DFT results

Ni₄AuCuSn₂ (R-3m, No. 166), Cd at the Sn position, 1/8 substitution / BLYP / D(E) averaged from about 0.4 eV below to about 0.4 eV above EF: 0.548 states/eV per atom
Al (aluminum), thin (0001)-oriented layer, roughly 12 angstroms thick / DFT (LDA) / work function Φ: 4.28 eV
α′-CoFe, Pd at the Co position, x_Pd = 25% / DFT-PBE (remark: doubtful) / D(E) averaged from about 0.4 eV below to about 0.4 eV above EF: 0.924 states/eV per atom / spin polarization P close to the Fermi level: -67.92 %
V₂Si₃C₅ (P3m1, No. 156), neutral antisite C on the Si sublattice (site 2 of 3), 40-atom supercell, referenced to the pure elements / DFT-PBE / defect formation energy: 3.68 eV
GaNbO₄ (gallium niobate) (C2/m, No. 12), (100) slab, thickness t = 6.0 Å / DFT (LDA) / ionization energy: 7.83 eV
ordered In₀.₅Ga₀.₅P (100) (Pmn2₁, No. 31), thickness t = 6.0 Å / DFT-PBEsol / ionization energy: 5.54 eV
GaAl₂As₂P (11-20) (P3m1, No. 156), thickness t = 4.0 Å / DFT-r2SCAN / surface energy per unit area: 0.68 J/m^2
AgIn (11-20) (P-6m2, No. 187), thickness t = 11.1 Å / vdW-DF-cx / D(E) averaged from about 0.2 eV below to about 0.2 eV above EF: 0.375 states/eV per atom
SrCdSbF (P4/nmm, No. 129) / DFT-PBEsol / bulk modulus B0: 48 GPa
C54 TiGe2 (Fddd), (001) surface, 10.9 Å film / WC / work function Φ: 4.02 eV
TiTaC (P3m1), (11-20) surface, 7.6 Å film / DFT-r2SCAN / work function Φ: 3.34 eV
FeGa₂S₄ (iron thiogallate) (P-3m1, No. 164), two-dimensional (2D) nanosheet, 2-layer stack / rev-vdW-DF2 / work function Φ: 4.52 eV
Pb₃GeTeSe₃ (Cm, No. 8) / DFT-PBE / average bond length from Ge to its 3 closest atoms: 2.704 Å / average bond length from Pb to its 3 closest atoms: 3.079 Å
ordered W₀.₅Mo₀.₅S₁.₅Se₀.₅ (P3m1, No. 156), neutral S monovacancy (site 6 of 6), 36-atom supercell / DFT (LDA) / calculated largest eigenvalue gap in the neighborhood of the Fermi level: 0.362 eV / calculated gap between the highest occupied and lowest unoccupied levels: 0.362 eV
Sn2SSe (P21/m) / rev-vdW-DF2 / unit-cell edge length a: 4.414 Å / b-axis lattice constant: 4.114 Å / cell length c: 11.48 Å / mass per unit volume: 5.550 g/cm^3 / mean distance to the closest neighbouring atom: 2.698 Å / ∠(a, c) of the conventional cell: 90.07 deg
Ni3PtSi4 (Pm), neutral Pt-on-Ni antisite (site 2 of 3), 32-atom cell / DFT-r2SCAN / D(E) averaged from about 0.4 eV below to about 0.4 eV above EF: 0.265 states/eV per atom
HfSiO4 (F-43m) / DFT-r2SCAN (remark: doubtful: it includes the strain energy of another functional's geometry) / ΔHf: -3.30 eV per atom; vs experiment: HfSiO4 (I41/amd): formation enthalpy -3.542 eV/atom (powder, 298 K, drop solution calorimetry)
ZnTe (zinc telluride), thin (110)-oriented layer, roughly 9 angstroms thick / revPBE+D3(BJ) / electron affinity: 3.33 eV
PdPtSTe (Pmm2) / PET-MAD-S 1.6 (machine-learned potential) / Hill shear modulus: 12.28 GPa / VRH-averaged elastic modulus E: 35.28 GPa
WMoC (11-20) (P3m1, No. 156), thickness t = 6.1 Å / DFT-PBEsol / mean distance to the closest neighbouring atom: 2.061 Å / slab thickness between the outermost nuclei: 4.760 Å / shortest nearest-neighbor distance: 2.017 Å
Ta2O5 (C2/m), (001) surface, 3.4 Å film / HSE06@PBE / calculated band gap: 2.82 eV; vs experiment: bulk Ta2O5 (phase not stated): band gap 4.2 eV (300 K)
epsilon-indium monoselenide (P-6m2, No. 187), two-dimensional (2D) nanosheet, 1 monolayer / rSCAN / electron effective mass m*: 0.20 m0
W₂MoTe₂SSe₃, two-dimensional (2D) nanosheet / DFT-PBEsol / mean distance to the closest neighbouring atom: 2.516 Å / thickness excluding van der Waals radii: 3.869 Å / unit-cell edge length a: 3.321 Å / b-axis lattice constant: 17.14 Å / average bond length from S to its 3 closest atoms: 2.394 Å / average bond length from Te to its 3 closest atoms: 2.703 Å
Si₄H, two-dimensional (2D) nanosheet / DFT-PBE / unit-cell edge length a: 3.866 Å / thickness excluding van der Waals radii: 13.20 Å
TlAgAl2F8 (I4/mmm) / AM05 / calculated band gap: 3.04 eV
2H-WSSe (P63mc), sheet, 3 layers / PET-OMat-S+D3(BJ) (machine-learned potential) / cleavage energy Ecl: 0.59 J/m^2
AlInGa₄N₆ (Cm, No. 8) / DFT (LDA) (remark: doubtful: it includes the strain energy of another functional's geometry) / ΔHf: -1.01 eV per atom
ordered In₀.₅Al₀.₅YN₂ (P3m1, No. 156) / HSE06@PBE / calculated band gap: 2.09 eV
epsilon-Bi2O3 (Pccn), (001) surface, 8.4 Å film / DFT-PBEsol / surface energy per unit area: 0.99 J/m^2
Al2Cu, (101) film, about 10 Å thick / DFT-PBE / unit-cell edge length a: 6.063 Å / b-axis lattice constant: 7.791 Å / mean distance to the closest neighbouring atom: 2.518 Å / thickness excluding van der Waals radii: 8.213 Å
BiTeI (P3m1) / r2SCAN+rVV10 / calculated band gap: 1.48 eV; vs experiment: optical gap 0.39 eV (295 K, absorption)
PdTeSe (P3m1, No. 156), Cl at the Se position, 1/9 substitution / rSCAN (remark: doubtful: it includes the strain energy of another functional's geometry) / energy of substitution: -0.32 eV